Computed values

MgGeN2 in P3m1; HSEsol; computed band gap E_g: 1.23 eV; vs experimental value: MgGeN2 (Pna21): band gap 4.28 eV (film, optical transmittance)
ordered Ba0.5Sr0.5TiO3 in Amm2, uniaxially strained by +1% along [100]; DFT-HSE06; computed band gap E_g: 3.43 eV; vs experimental value: Ba0.5Sr0.5TiO3 (alloy, Pm-3m): optical gap 3.05 eV (film, spin-coated at 5500 rpm on Si(100), annealed 850 C, reflectance Tauc plot)
wurtzite AlP in P6_3mc, biaxial ε_∥ = -3.6%, (11-20) plane; GW (G0W0 from LDA); computed band gap E_g: 2.00 eV; vs experimental value: unstrained AlP (F-43m): band gap 2.42 eV (298 K)
tantalum vanadium molybdenum silicide (TaVMoSi6) in P2, biaxial ε_∥ = -2.4%, (001) plane; DFT-PBEsol; computed band gap E_g: 0.00 eV
CdMgTe2 in P-6m2; DFT-PBEsol; computed band gap E_g: 0.00 eV
Mo-Ru compound MoRu3 in Imm2, uniaxially strained by +0.75% along [001]; DFT-PBE; computed band gap E_g: 0.00 eV
Fe-Co-Pt compound FeCoPt2 in I-4m2, constrained to the FeCoNi2 lattice; DFT-PBE; computed band gap E_g: 0.00 eV
LaAgSTe in P21/c, +1.6% biaxial strain in the (010) plane; WC; computed band gap E_g: 0.67 eV
cubic perovskite CaCsBr3 in Pm-3m; revTPSS; computed band gap E_g: 4.82 eV
Hg2Zn4SeSTe4 in C2; DFT-HSE06; computed band gap E_g: 1.06 eV
Mg2GeZnS4 in P4mm; TPSS; computed band gap E_g: 0.00 eV
Si3C5, two-dimensional crystal, under an in-plane biaxial strain of +0.8%; DFT-PBE; computed band gap E_g: 0.77 eV
SnGe2Se3 in C2/m, at 6 GPa; PBEsol0 (remark: doubtful: the gap is so narrow that the bands may be crossed or inverted); computed band gap E_g: 0.10 eV
spinel CdIn2O4 in Fd-3m, +0.75% biaxial strain in the (110) plane; RPBE; computed band gap E_g: 0.99 eV
MoTiSe3Te, sheet; WC; computed band gap E_g: 0.00 eV
bismuth selenide (Bi2Se3), two-dimensional crystal; r²SCAN+D3(BJ); computed band gap E_g: 1.23 eV
ZrTi in Pm-3m, at 5 GPa; DFT-PBE; computed band gap E_g: 0.00 eV
SnSiO4 in P21, +0.75% uniaxial strain along [001]; DFT-PBEsol; computed band gap E_g: 3.10 eV
Hf3S4Se2 in P-3m1, +1.5% equibiaxial strain in (0001), other strain components zero; HSE06@PBE; computed band gap E_g: 1.55 eV
indium gallium sulfide (InGaS3) in R3c, biaxial ε_∥ = -3%, (0001) plane; PBE0; computed band gap E_g: 2.07 eV; vs experimental value: unstrained InGaS3 (P61): band gap 2.73 eV (imaging spectroscopic ellipsometry)
ordered Hf0.5Zr0.5VS4 in P2/m, +2.25% shear deformation between [010] and [100]; TPSS; computed band gap E_g: 0.00 eV
PtZnSn2 in P-3m1; DFT-PBEsol; computed band gap E_g: 0.00 eV
Ge5C3 in Amm2, at 5 GPa; vdW-DF; computed band gap E_g: 0.00 eV
zinc selenide (ZnSe) in F-43m, constrained to the ZnS lattice; HSE06@PBE; computed band gap E_g: 3.06 eV; vs experimental value: unstrained ZnSe (F-43m): band gap 2.7 eV (bulk)
vanadium titanium silicide (VTiSi2) in Cmmm; WC; computed band gap E_g: 0.00 eV
CaSO4 in Pmn21; HSE06@PBE; computed band gap E_g: 7.57 eV
ordered InAs0.25Sb0.75 in Cm, at 0.5 GPa; WC; computed band gap E_g: 0.00 eV
Na-Ba-Bi compound NaBaBi in P-62m, biaxial ε_∥ = +0.75%, (0001) plane; HSE06@PBE; computed band gap E_g: 0.89 eV
ordered ReS1.25Se0.75 in Cm; PBE+D3(BJ); computed band gap E_g: 0.00 eV
A-type Y2O3 in P-3m1; DFT-HSE06; computed band gap E_g: 5.79 eV; vs experimental value: Y2O3 (Ia-3): band gap 5.6 eV (approximate value)
ordered Ga0.25Al0.75N in P-43m, biaxial ε_∥ = -3%, (001) plane; GW (G0W0 from PBE); computed band gap E_g: 4.63 eV; vs experimental value: Ga0.25Al0.75N (alloy, wurtzite, P63mc): band gap 5.25 eV (film, 300 K, deep-UV photoluminescence)
tantalum tungsten molybdenum nitride (TaW2MoN4) in P-3m1, biaxial ε_∥ = -0.8%, (0001) plane; DFT-PBE; computed band gap E_g: 0.00 eV